According to PBE, W3Ni [Pm-3m] has a volume of 14.9 Å³ per atom.
According to LDA, δ-MoN [P63mc] (+1.5% biaxial strain in the (0001) plane) has a volume of 9.9 Å³ per atom. Experiment gives unstrained MoN (P63mc) a volume of 10.01 Å³/atom (diffraction).